Crystal, Space group, Case, Method, Remark, Result, measured
CdI2-type MgBr2, -, -0.5% (0001) biaxial strain, DFT (LDA), -, ΔE vs. the undeformed cell 0.293 meV atom⁻¹; mean in-plane normal stress in the tension-positive convention -0.381 GPa, -
ZrMo2SnS8 (zirconium molybdenum tin sulfide), P2, -, DFT (LDA), -, theoretical electronic band gap 0.0 eV, -
tetragonal perovskite PbTiO3, -, -, DFT-PBEsol, doubtful, unit cell dimension c 4.188 angstrom; shortest center-to-vertex distance in the O coordination polyhedron 1.776 angstrom, "a = 3.896, c = 4.136 Å (tetragonal perovskite type)"
Sr2HfSnO6, P4/m, -, DFT-PBE, -, heat of formation -2.8 eV/atom, -
cubic perovskite RbZnF3, Pm-3m, +1% (111) biaxial strain, DFT-PBE, -, unit-cell edge length a 4.206 angstrom; crystallographic density D_x 4.641 g/cm³; mean NN distance 2.274 angstrom; shortest center-to-vertex distance in the Rb coordination polyhedron 2.957 angstrom; maximum distance from Rb to its first-shell neighbors 2.991 angstrom; ε_⊥ (normal to the (111) plane) -0.736 %, "unstrained RbZnF3 (cubic perovskite, Pm-3m): a = 4.11 Å (low-temperature phase)"
Ge5SiN8, R-3m, -1.5% biaxial strain in the (0001) plane, DFT-PBE, -, mean atomic volume 10 Å3/atom, -
BaPbHf2O6, Pmm2, -, PBE0@PBE, -, theoretical electronic band gap 5.7 eV, -
clausthalite (PbSe), -, -, DFT (LDA), -, mean atomic volume 27 Å3/atom, volume 28.71 Å³/atom (diffraction)